Computed values

DFT-r2SCAN predicts that LaSbO4 (lanthanum orthoantimonate) [C2/c] has a gap slope with pressure of 27.6 meV/GPa, a computed gap slope with log volume of -3.65 eV, a computed least direct gap slope with log volume of -3.55 eV and a hydrostatic bulk modulus of 132 GPa.

DFT-r2SCAN gives X1-lanthanum monosilicate a gap slope with pressure of 7.4 meV/GPa, a computed gap slope with log volume of -0.70 eV and a hydrostatic bulk modulus of 94.6 GPa.

DFT-r2SCAN predicts that Mg2InVN4 [Pmn21] has a gap slope with pressure of 20.6 meV/GPa, a computed gap slope with log volume of -2.95 eV, a computed least direct gap slope with log volume of -2.94 eV and a hydrostatic bulk modulus of 143 GPa.

DFT-r2SCAN gives C1 Eu2 I3 Li1 N2 [Fd-3m] a gap slope with pressure of -51.2 meV/GPa, a computed gap slope with log volume of 1.94 eV, a computed least direct gap slope with log volume of 1.83 eV, a log moment slope with log volume of 0.01 and a hydrostatic bulk modulus of 37.8 GPa.

DFT-r2SCAN predicts that Br1 K3 Mo2 O7 [P63/mmc] has a gap slope with pressure of 32.6 meV/GPa, a computed gap slope with log volume of -0.90 eV, a computed least direct gap slope with log volume of -0.90 eV and a hydrostatic bulk modulus of 27.6 GPa.

r2SCAN+rVV10 predicts that urea (carbamide) has a gap slope with pressure of 72.2 meV/GPa, a computed gap slope with log volume of -1.34 eV, a computed least direct gap slope with log volume of -1.34 eV and a hydrostatic bulk modulus of 18.6 GPa. When it is measured, the bulk modulus is 11.2 GPa (298 K, adiabatic).

DFT-r2SCAN gives La2 O8 Ti2 Zn1 [P-4m2] a gap slope with pressure of 22.4 meV/GPa, a computed gap slope with log volume of -3.29 eV, a computed least direct gap slope with log volume of -2.66 eV and a hydrostatic bulk modulus of 147 GPa.

DFT-r2SCAN gives SrZnO2 (strontium zincate) [I-42d] a gap slope with pressure of 33.4 meV/GPa, a computed gap slope with log volume of -2.60 eV, a computed least direct gap slope with log volume of -2.60 eV and a hydrostatic bulk modulus of 77.9 GPa.

DFT-r2SCAN predicts that AgWAsO6 [P-31c] has a gap slope with pressure of -81.3 meV/GPa, a computed gap slope with log volume of 5.11 eV, a computed least direct gap slope with log volume of 4.55 eV and a hydrostatic bulk modulus of 62.8 GPa.

DFT-r2SCAN gives Ag1 Au1 S4 [P2/c] a gap slope with pressure of -47.0 meV/GPa, a computed gap slope with log volume of 1.79 eV and a hydrostatic bulk modulus of 38.0 GPa.

r2SCAN+rVV10 predicts that Au2 P2 Se6 Tl2 [C2/m] has a gap slope with pressure of -67.1 meV/GPa, a computed gap slope with log volume of 1.91 eV, a computed least direct gap slope with log volume of 0.82 eV and a hydrostatic bulk modulus of 28.5 GPa.

r2SCAN+U gives Al1 Cr1 Mo1 O6 [P42nm] a gap slope with pressure of -10.6 meV/GPa, a computed gap slope with log volume of 2.40 eV, a computed least direct gap slope with log volume of 2.39 eV, a log moment slope with log volume of 0.21 and a hydrostatic bulk modulus of 228 GPa.

DFT-r2SCAN gives Al1 Ga1 Mg1 S4 [I-4] a gap slope with pressure of 117 meV/GPa, a computed gap slope with log volume of -5.20 eV, a computed least direct gap slope with log volume of -4.42 eV and a hydrostatic bulk modulus of 44.5 GPa.

DFT-r2SCAN predicts that AgRhSnS4 [Imma] has a gap slope with pressure of 11.1 meV/GPa, a computed gap slope with log volume of -0.97 eV, a computed least direct gap slope with log volume of -1.39 eV and a hydrostatic bulk modulus of 87.2 GPa.

r2SCAN+rVV10 gives Ba3 S7 V2 [P63] a gap slope with pressure of -24.9 meV/GPa, a computed gap slope with log volume of 1.00 eV, a computed least direct gap slope with log volume of 0.83 eV, a log moment slope with log volume of 0.09 and a hydrostatic bulk modulus of 40.0 GPa.

r2SCAN+rVV10 predicts that Cd5 S1 Te4 [R3m] has a gap slope with pressure of 22.5 meV/GPa, a computed gap slope with log volume of -1.01 eV, a computed least direct gap slope with log volume of -1.01 eV and a hydrostatic bulk modulus of 45.1 GPa.